First-principles data

formula & space group & case & measured & method & remark & result \\
\hline
ZrTe & P-6m2, #187 & under uniaxial strain of +1.5% in the [1-100] direction & - & HSE06 hybrid DFT & - & calculated Eg 0.00 eV \\
Li2AgSb & Amm2, #38 & - & - & DFT (PBEsol) & - & calculated Eg 0.00 eV \\
Mo2V2C3 & R3m, #160 & - & - & TPSS & - & density of states within about 0.2 eV of the Fermi energy 0.593 states/eV per atom \\
Ba3Ga2Ge2 & Immm & -1.2% biaxial strain in the (001) plane & - & MACE-MPA-0 (machine-learned potential) & - & E_strain 1.906 meV per atom; avg. in-plane stress (+ = tension) -0.823 GPa \\
Mg4PdZn2 & R-3m & - & - & PET-OMat-S (machine-learned potential) & - & volume 19.0 Å³/atom \\
MgSc2SnO6 & P-3m1 & - & - & MACE-MPA-0+D3(BJ) (machine-learned potential) & - & isotropic shear modulus μ (Hill approximation) 37.07 GPa; isotropic Young's modulus in the Voigt–Reuss–Hill (VRH) scheme 98.08 GPa; elastic tensor component C11 189.2 GPa; elastic tensor component C12 97.32 GPa; elastic tensor component C13 54.97 GPa; elastic tensor component C33 101.2 GPa \\
EuHgPb & P6_3mc, #186 & - & - & r2SCAN meta-GGA & - & E_f -0.60 eV/atom \\
chrysene (C18H12) & - & 2 GPa & - & HISS & - & average electron effective mass 0.92 mₑ \\
Ba2UP2O10 & C2/m, #12 & - & volume 15.35 Å³/atom (293 K, diffraction) & HSE06 hybrid DFT & - & volume 15.9 Å³/atom \\
Cs2SnF6 & Fm-3m, #225 & - & - & DFT (PBEsol) & - & Poisson's ratio νH in the Hill approximation 0.311; longitudinal sound velocity vl (polycrystalline) 2.292 km s⁻¹; vt (polycrystal) 1.200 km s⁻¹; Debye temperature from elastic constants 144.8 K \\
wurtzite MgS & - & initial structure: wurtzite & - & PET-OMAD-S (machine-learned potential) & - & elastic tensor component C44 16.11 GPa; energy relative to the P63mc phase -6.07 meV per atom; Poisson's ratio νH in the Hill approximation 0.373; longitudinal sound velocity vl (polycrystalline) 6.058 km s⁻¹; vt (polycrystal) 2.724 km s⁻¹; Debye temperature from elastic constants 323.9 K \\
In3Ga5As8 & R3m & R3m order with 25% unlike pairs & - & PET-OMAD-S (machine-learned potential) & - & energy measured from that of the R3m ordering with an unlike-pair fraction of 38% -0.072 meV per atom \\
C10H10Br4 & P21/c & - & - & r2SCAN meta-GGA & - & calculated Eg 3.12 eV \\
MnPt2Al4 & R-3m & - & - & r2SCAN+rVV10 & doubtful & volume 15.3 Å³/atom \\
SbNiF6 & R-3, #148 & 1.5 GPa & - & r2SCAN meta-GGA & - & volume 12.9 Å³/atom \\
U2N2Te & P-3m1 & - & - & DFT (PBEsol) & doubtful & total magnetic moment per atom 0.76 μ_B/atom \\